First-principles data

* gold manganese telluride (Au₄MnTe₄) (space group I4̄2m): GGA-PBEsol volume 26.5 Å³ per atom
* LaIrCu intermetallic (space group Imma): PET-MAD-S 1.6 (machine-learned potential) volume 18.2 Å³ per atom
* calcium nickel antimonide (CaNi₂Sb₂) (space group P4/nmm): r²SCAN volume 19.7 Å³ per atom
* hafnium indium nitride (Hf₂InN) (space group R3̄m), +2% axial strain in the [112̄0] direction: GGA-PBEsol volume 16.5 Å³ per atom
* Ca3FeNb2O9 (space group P-3m1): CHGNet 0.3.0 (machine-learned potential) volume 12.9 Å³ per atom
* Sc6Cu2Ga3Sn (space group I4mm): MACE-MPA-0 (machine-learned potential) volume 19.0 Å³ per atom
* In₈As₃Sb₅ (space group R3m): r²SCAN volume 32.7 Å³ per atom
* nickel indium telluride (Ni₃In₂Te₂) (space group C2/m): r²SCAN volume 19.4 Å³ per atom
* calcium thioaluminate (CaAl₂S₄) (space group I422), -0.8% axial strain in the [100] direction: GGA-PBEsol volume 21.1 Å³ per atom
* Sr₂Mo₂CP₂ (space group C2/m), +1% (100) biaxial strain: r²SCAN volume 20.4 Å³ per atom
* hafnium titanium nitride (HfTi₄N) (space group C2/c), +3.6% (010) biaxial strain: PET-MAD-S 1.6 (machine-learned potential) volume 16.6 Å³ per atom
* Ta₂HfSiC₄ (space group P3m1): TM volume 13.3 Å³ per atom
* β-ZrSi (space group Cmcm), -1% uniaxial strain along [001]: HISS volume 17.3 Å³ per atom; vs experiment: unstrained ZrSi (Cmcm): volume 17.49 Å³/atom (diffraction)
* Ca₂RuPdZn intermetallic (space group Imm2): r²SCAN volume 20.7 Å³ per atom
* Hg₆S₄SeTe (space group P3m1), -3% axial strain in the [112̄0] direction: r²SCAN volume 28.0 Å³ per atom
* YSc4N5 (space group R-3m), +1% uniaxial strain along [1-100]: MACE-MPA-0 (machine-learned potential) volume 12.3 Å³ per atom